Calculated properties

Within PBEsol, α-quartz GeO2 (P3_121, #152) is found to have a lattice constant a of 4.988 Å, a lattice constant c of 5.693 Å, a density of 4.249 g/cm³, a mean distance to the nearest neighbour of 1.754 Å and a shortest distance between two atoms of 1.754 Å. In experiments on it, a = 4.97, c = 5.65 Å (low-quartz structure, hexagonal) and the density is 4.228 g/cm³ (α-quartz type, 298 K).

A Mg_i^0 center in ordered MgSn0.5Si0.5N2 (Pc, #7) (vs. pure elements, 32 atoms/cell) was studied in PBEsol, where its defect formation energy equals 3.09 eV.

In4O3Te3(010) surface (Cm, #8) (6.3 Å thick layer) was studied in PBEsol, where its ionization potential equals 5.49 eV.

Pb3S2Se (P-3m1) was studied in LAK (remark: doubtful: it includes the strain energy of another functional's geometry), where its energy of formation equals -0.72 eV per atom.

B2 NiAl(110) surface (6.1 Å thick layer) was studied in PBE, where its mean distance to the nearest neighbour equals 2.464 Å, its distance between the film's outermost nuclei equals 4.237 Å and its shortest distance between two atoms equals 2.419 Å.

PbCdTe2(11-20) surface (R-3m, #166) (8.8 Å thick layer) was studied in optB86b-vdW, where its electron affinity equals 4.34 eV.

zincblende AlAs (F-43m, #216) was studied in LAK, where its volume equals 23.5 Å³ per atom. Experimentally, it has a volume of 22.67 Å³/atom (diffraction).

Within PW91, the (100) surface of TiVO4 (Cmmm) (6.5 Å film) is found to have an electron affinity of 5.53 eV.

Within PBEsol, ordered Sn0.25Si0.75(11-20) surface (R3m, #160) (8.1 Å film with H-terminated surfaces) is found to have an ionization potential of 4.65 eV.

Within PBE, AgAl(10-10) surface (P-3m1, #164) (10.3 Å thick layer) is found to have a surface energy of 0.73 J/m².

The (010) surface of TiTaAl4 (Amm2) (5.9 Å film) was studied in PBE, where its work function equals 4.29 eV.

A two-dimensional crystal of CdBr2 was studied in r2SCAN, where its ionization potential equals 7.63 eV.

Ag2In (R-3m) was studied in PBE, where its density of states within about 0.2 eV of the Fermi level equals 0.331 states/eV per atom and its mean Fermi velocity equals 11.03 10⁵ m/s.

A two-dimensional crystal of Sn3ZnO4 (I4mm, #107) (2L) was studied in PBEsol+D3, where its calculated band gap equals 1.60 eV.

A V_O^0 center (next to 1 W) in α-WO3 (P4/nmm, #129) (32-site supercell, μ_W at the W-rich limit) was studied in PBE, where its defect formation energy equals 0.97 eV.

Within rev-vdW-DF2, a two-dimensional crystal of graphite (C) (P6_3/mmc, #194) (2L) is found to have a mean distance to the nearest neighbour of 1.423 Å, a height between the outermost atoms of 3.367 Å and a mean spacing of the layers of 3.367 Å.